Simulation summary

Cr3TiN [R-3m]; PBE; volume per atom 12 Å3/atom
Sr2ZnBi2 [Ibam]; PET-OMat-S (machine-learned potential); volume per atom 35 Å3/atom
LiMn2BiO4 [P4/nmm]; PBE+U; volume per atom 15 Å3/atom
Co3Cu [I4/mmm], (110) in-plane biaxial strain of -0.8%; PET-OMat-S (machine-learned potential); volume per atom 11 Å3/atom
Zn6GaAl3O12 [Cm], uniaxial strain ε = -2% along [001]; MACE-MPA-0 (machine-learned potential); volume per atom 11 Å3/atom
In3AlP4 [P3m1]; PET-OMAD-S (machine-learned potential); volume per atom 24 Å3/atom
Fe4Co5Pt [Cmmm]; EAM (force field); volume per atom 12 Å3/atom
SrTi2SnO6 [P4/mmm]; r2SCAN; volume per atom 12 Å3/atom
YSc2N3 [C2/c]; r2SCAN; volume per atom 13 Å3/atom
FePtNi2 [Cmmm]; PBEsol; volume per atom 12 Å3/atom
LuInO3 [C2/m]; PBE; volume per atom 14 Å3/atom
rutile TiO2 [P42/mnm]; PW91; volume per atom 11 Å3/atom [expt.: volume 10.40 Å³/atom (diffraction)]
Ni4AuCuSn2 [Amm2], -1% uniaxial strain along [100]; SevenNet-l3i5 (machine-learned potential); volume per atom 14 Å3/atom
BaPd2SbBi [Pmm2]; PBE; volume per atom 26 Å3/atom
KTiPBr2 [P-6m2]; PBE; volume per atom 29 Å3/atom
GeBiSbS4 [R3m], (0001) in-plane biaxial strain of -1%; LDA; volume per atom 22 Å3/atom
ordered LiCl0.5I0.5 [R-3m], (10-10) in-plane biaxial strain of -1.2%; LDA; volume per atom 20 Å3/atom
LuAP [C2/m]; PBE; volume per atom 12 Å3/atom
GeSb2Se2Te2 [Imm2], under 2 GPa pressure; SevenNet-l3i5 (machine-learned potential); volume per atom 28 Å3/atom
SnGeSi10 [Cm]; PET-OMat-S (machine-learned potential); volume per atom 22 Å3/atom
antimony sulfochloride [Pnma]; r2SCAN+D3(BJ); volume per atom 25 Å3/atom
CoVTe4 [Cmmm]; PW91; volume per atom 25 Å3/atom
BaSrZr2O6 [Fm-3m], under 7.5 GPa pressure; MACE-MPA-0 (machine-learned potential); volume per atom 14 Å3/atom
iron trigallide [P42/mnm], (001) in-plane biaxial strain of -1.5%; PET-MAD-S 1.6+D3(BJ) (machine-learned potential); volume per atom 15 Å3/atom [expt.: unstrained FeGa3 (P42/mnm): volume 16.07 Å³/atom (diffraction)]
face-centered cubic ruthenium; LDA; volume per atom 13 Å3/atom [expt.: Ru (P63/mmc): volume 13.55 Å³/atom (diffraction)]
CdMg2ZnO4 [Pm]; PBEsol+D3; volume per atom 13 Å3/atom
Pd5InAs [P4/mmm], (001) in-plane biaxial strain of -3%; PBEsol; volume per atom 15 Å3/atom
tantalum diarsenide [I4/mmm]; MACE-MPA-0 (machine-learned potential); volume per atom 17 Å3/atom
Cu2PbO2 [C2/c], (010) in-plane biaxial strain of -0.75%; r2SCAN; volume per atom 15 Å3/atom [expt.: unstrained Cu2PbO2 (C2/c): volume 15.08 Å³/atom (diffraction)]
ordered InP0.375As0.625 [Amm2]; PBEsol; volume per atom 27 Å3/atom
In6Se7 [P21/m], (100) in-plane biaxial strain of -1.5%; PBEsol; volume per atom 25 Å3/atom [expt.: unstrained In6Se7 (P21): volume 25.55 Å³/atom (diffraction)]
InGaSeTe [Cm], (100) in-plane biaxial strain of +0.75%; PET-OMAD-S+D3(BJ) (machine-learned potential); volume per atom 28 Å3/atom